Simulation summary

| compound | symmetry | system | lab value | theory | remark | result |
|---|---|---|---|---|---|---|
| tungsten sulfide WS₂ | P6₃/mmc, No. 194 | +1.2% [112̄0] uniaxial strain | unstrained WS2 (P63/mmc): volume 17.68 Å³/atom (diffraction) | PBE+D3(BJ) | - | volume 17.5 Å³/atom |
| hafnium tin oxide HfSnO₄ | Cmmm, No. 65 | same cell size and shape as HfGeO₄ | - | DFT (LDA) | - | lowest optical phonon at the zone centre (negative if imaginary) -145.1 cm⁻¹; mean electronic relative permittivity 4.262; long-wavelength refractive index (mean over directions) 2.064 |
| InGaAsP | R3m | - | - | DFT-PBE | - | volume 25.1 Å³/atom |
| intermetallic ZrVMn | Imma, No. 74 | - | - | SevenNet-0 (machine-learned potential) | without LO-TO splitting | highest zone-center phonon frequency 256 cm-1 |